Computed values

Calculations on LiMnO2 (R3m) with GGA-PBEsol (remark: not the ground state; doubtful: it includes the strain energy of another functional's geometry) yield a ΔEf of -1.75 eV per atom. In the lab, LiMnO2 (Pmmn) shows a formation enthalpy of -839.4 kJ/mol (powder, 300 K). Calculations on Cu3In2GaSe6 (P-4m2) (+0.5% biaxial strain in the (001) plane) with revPBE+D3(BJ) yield a calculated energy band gap of 0.00 eV. With r²SCAN, we obtain for NiTi (P2_1/m, monoclinic) (-4.5% isotropic strain within the (010) plane) a density of states N(E) averaged over approximately EF ± 0.2 eV of 0.625 states/eV per atom, an average Fermi velocity of 2.058 10⁵ m/s, an energy difference ΔE with respect to the unstrained lattice of 39.23 meV per atom and a mean in-plane stress σ∥ (positive = tensile) of -10.95 GPa. Calculations on RbKAl2Cl8 (Cmmm, orthorhombic) with GGA-PBEsol yield a ΔEf of -1.68 eV per atom. With PW91, we obtain for rutile MgF2 (lattice parameters set to CoF2 values) a calculated energy band gap of 6.85 eV. In experiments on unstrained MgF2 (P42/mnm), the optical gap is 11.8 eV (single crystal, approximate one-photon absorption edge). With MACE-MPA-0 (machine-learned potential), we obtain for Ba3GeTe4 (Pm-3m, cubic) a polycrystalline shear modulus in the Voigt-Reuss-Hill approximation of 16.55 GPa, an aggregate Young's modulus Y (VRH) of 41.35 GPa, a C11 of 72.50 GPa, a C12 of 4.91 GPa and a C44 of 9.81 GPa. Calculations on SeS2 (C2, monoclinic) (P1 ordered phase, 33% dissimilar pairs) with PBE+D3(BJ) yield a volume per atom of 23.8 Å³ per atom. Calculations on W3MoSe7Te (P3m1, trigonal) (uniaxial [1-100] strain of +3%, laterally clamped) with PBE0@PBE yield a calculated minimum direct band gap of 2.113 eV. Calculations on GaAlP2 (R3m) (-1.5% biaxial strain in the (11-20) plane) with GGA-PBEsol yield an energy difference ΔE with respect to the unstrained lattice of 5.168 meV per atom and a mean in-plane stress σ∥ (positive = tensile) of -2.746 GPa. With PET-OMat-S (machine-learned potential), we obtain for La2PtSi6 (Amm2, orthorhombic) (-1.6% isotropic strain within the (001) plane) an energy difference ΔE with respect to the unstrained lattice of 5.397 meV per atom and a mean in-plane stress σ∥ (positive = tensile) of -2.682 GPa. With GGA-PBEsol, we obtain for In2GaAl2N5 (R3m, rhombohedral) an electron effective mass m* of 0.13 m0. With GGA-PBEsol, we obtain for CrSi2 (P6_422, hexagonal) (under uniaxial strain of +1.2% in the [0001] direction) a volume per atom of 11.7 Å³ per atom. As measured, unstrained CrSi2 (P6422) has a volume of 12.02 Å³/atom (diffraction). With HSE06@PBE, we obtain for Li2W2O7 (P-1) (-1% biaxial strain in the (001) plane) a calculated minimum direct band gap of 5.444 eV. Measurements on unstrained Li2W2O7 (P-1) find an optical gap of 4.03 eV (powder, absorption onset in UV-Vis diffuse reflectance). Calculations on RbSnBr3 (Pm-3m, cubic) ((111) in-plane biaxial strain of +1%, no out-of-plane cell relaxation) with PBE+D3(BJ)+SOC yield an electron effective mass m* of 0.08 m0. With GGA-PBEsol, we obtain for RbLaCuO3 (Imm2, orthorhombic) (at a pressure of 4 GPa) a lattice constant a of 3.594 angstrom, a b lattice parameter of 3.996 angstrom, a unit-cell parameter c of 12.24 angstrom, a calculated density of 6.345 g/cm^3, a mean nearest-neighbour (NN) spacing of 2.090 angstrom and a distance from lanthanum to the closest atom in its first coordination shell of 2.220 angstrom. With SevenNet-l3i5 (machine-learned potential), we obtain for GdAgPb (P6_3/mmc, hexagonal) a C44 of 23.26 GPa, a Poisson's ratio (Voigt–Reuss–Hill average) of 0.333, a polycrystalline longitudinal elastic wave velocity vl of 2.967 km s⁻¹, an aggregate shear-wave velocity VS of 1.485 km s⁻¹ and a Debye temperature from elastic constants of 168.2 K. With GGA-PBEsol, we obtain for GeSi3O8 (Pmmm, orthorhombic) (under uniaxial strain of -0.5% in the [001] direction) a lattice constant a of 2.738 angstrom, a b lattice parameter of 6.001 angstrom, a unit-cell parameter c of 6.002 angstrom, a calculated density of 4.797 g/cm^3, a mean nearest-neighbour (NN) spacing of 1.786 angstrom and a distance from germanium to the closest atom in its first coordination shell of 1.839 angstrom. With r²SCAN, we obtain for Ni2PAs (Amm2) (Amm2 order with 39% unlike pairs) a density of states N(E) averaged over approximately EF ± 0.4 eV of 0.471 states/eV per atom. With Stillinger-Weber (force field), we obtain for Hg2STe (R3m, rhombohedral) (under uniaxial strain of +1.5% in the [11-20] direction) an energy difference ΔE with respect to the unstrained lattice of 0.850 meV per atom and a σ (uniaxial, tension positive) of 0.655 GPa. With GGA-PBE, we obtain for Hf4CoCu (C2/m, monoclinic) (under uniaxial strain of +0.75% in the [010] direction) a magnetic moment per atom of 0.11 μB/atom. Calculations on CrGeTe3 (R-3, rhombohedral) with TASK yield a calculated energy band gap of 0.36 eV. Experimentally, CrGeTe3 (R-3) has a band gap of 0.6 eV (indirect, approximate). Calculations on a sheet of MoReTe4 (+0.8% uniaxial strain along a shortest lattice vector) with PET-OMAD-S (machine-learned potential) yield an energy difference ΔE with respect to the unstrained lattice of 0.390 meV per atom and a uniaxial stress (tension positive) of 0.523 N/m. With GGA-PBE, we obtain for La2NiSnO6 (P2_1/c, monoclinic) (nonmagnetic calculation) a lattice constant a of 5.643 angstrom, a b lattice parameter of 5.809 angstrom, a unit-cell parameter c of 9.784 angstrom, a calculated density of 6.937 g/cm^3 and a mean nearest-neighbour (NN) spacing of 2.150 angstrom. Calculations on ZrTiSi2 (Pmmn, orthorhombic) with GGA-PBEsol yield a volume per atom of 16.2 Å³ per atom. With MACE-MPA-0 (machine-learned potential), we obtain for Pd3Au3Sb2 (R-3m, rhombohedral) a ΔEf of -0.20 eV per atom. Calculations on TaNbN2 (Imm2) with GGA-PBEsol yield a bulk modulus K of 350 GPa. Calculations on Ca2TiSnO6 (P4/mmm, tetragonal) (lattice parameters set to Pb2TiSnO6 values) with SCAN (remark: doubtful) yield an electron effective mass m* of 0.72 m0. Calculations on In3ClBr2 (P-6m2, hexagonal) with HSE06@PBE yield a calculated minimum direct band gap of 1.454 eV. Calculations on zincblende NbN with GGA-PBE yield a calculated density of 6.556 g/cm^3, a mean nearest-neighbour (NN) spacing of 2.064 angstrom, a lattice constant a of 4.767 angstrom and a minimum nearest-neighbour distance for Nb of 2.064 angstrom. In experiments on NbN (δ, cubic, Fm-3m), the density is 8.3 g/cm³. With MACE-MPA-0 (machine-learned potential), we obtain for HfTiN2 (P4/mmm, tetragonal) a bulk modulus K of 267 GPa. With MACE-MPA-0 (machine-learned potential), we obtain for CrTiCN (Cm) (+3% biaxial strain in the (001) plane) an energy difference ΔE with respect to the unstrained lattice of 18.83 meV per atom and a mean in-plane stress σ∥ (positive = tensile) of 11.43 GPa. Calculations on Cd3ZnS3Se (Pm, monoclinic) (under uniaxial strain of +1.5% in the [010] direction) with HSE yield a calculated energy band gap of 2.23 eV.